GeSb2Te4 [#160]; DFT-LDA (remark: doubtful: it includes the strain energy of another functional's geometry); formation energy -0.09 eV/atom [lab value: GeSb2Te4 (phase not stated): formation enthalpy -92 kJ/mol]
TiF3, sheet, -1% biaxial strain in its plane; DFT (r2SCAN); IP 5.23 eV
AgCuO4 [#74], -1% strain applied along the [010] axis; MACE-MPA-0 (machine-learned potential); average volume per atom 14.2 A^3/atom
LuFe2 [Fd-3m]; DFT (PBEsol); net magnetic moment μ 0.93 μB per atom [lab value: saturation moment per atom 0.99 μB (4.2 K, saturation magnetization)]
ErZrC2 [#166]; SevenNet-0 (machine-learned potential) (remark: without LO-TO splitting); ω_max(Γ) 637 cm-1
K2HI [#123], pressurized to 1 GPa; DFT (PBEsol); average volume per atom 28.0 A^3/atom
AlB2P3 [P-3m1]; PBE+D3(BJ); crystal density 2.587 g/cm³; avg. NN distance rNN 2.006 Å; cell length a 3.227 Å; lattice parameter c 20.15 Å; average P-site bond length (3 nearest neighbors) 2.035 Å
In3Ga3S2Se4 [Cm], -1% uniaxial strain along [100]; DFT-LDA; hole effective mass (harmonic mean over directions) 0.147 m0; strain energy 0.263 meV atom⁻¹; σ_uniaxial (tensile > 0) -0.351 GPa
BaSrHf2O6 [#38]; PW91; electron band mass 0.46 m0
B2 CoGa [#221]; DFT (PBE); average DOS within approximately ±0.2 eV of the Fermi level 0.625 states/eV per atom; Fermi velocity averaged over the Fermi surface 2.517 10⁵ m/s; isotropically averaged Drude plasma energy 4.092 eV; directionally averaged resistivity–mean free path product 14.28 10⁻¹⁶ Ω m²
Sc2Ge2Te5 [P-3m1]; rev-vdW-DF2; electron band mass 0.50 m0
InAl2P3 [#156]; PET-MAD-S 1.6 (machine-learned potential); average volume per atom 22.2 A^3/atom
ZrTaCSi [#160]; DFT (PBEsol); formation energy -0.64 eV/atom
KBiHf2O6 [#123]; DFT (r2SCAN); electron band mass 0.47 m0
CrCl3, sheet, +1.5% biaxial strain in its plane; SevenNet-l3i5 (machine-learned potential) (remark: without LO-TO splitting); ω_max(Γ) 374 cm-1
HfZn3 [#221]; DFT-LDA; lowest ω_opt(Γ) (< 0 if imaginary) 118.0 cm-1
MgZnSe2 [#160]; HSE06@PBE; theoretical energy gap 2.64 eV
Y3LiAg2Mg3 [#38]; PET-OMAD-S (machine-learned potential); formation energy -0.07 eV/atom
Zr2Ti3N5 [#166], under biaxial strain of -3% in the (0001) plane; DFT (PBEsol); strain perpendicular to the (0001) plane 2.538 %
Cu2InGaO4 [#12]; DFT (r2SCAN); theoretical energy gap 0.83 eV
WSeTe [#187]; HSE06@PBE; theoretical energy gap 1.13 eV
HfZrS2Se2, sheet, +1% biaxial strain in its plane; HSE06@PBE (remark: doubtful); electron affinity 4.70 eV
SiC [#119], under biaxial strain of -2% in the (001) plane; DFT (PBEsol); strain perpendicular to the (001) plane 1.404 %
HfZrN2Br2, isolated sheet, +1.5% in-plane uniaxial strain perpendicular to the shortest lattice vector; DFT (PBE); IP 6.09 eV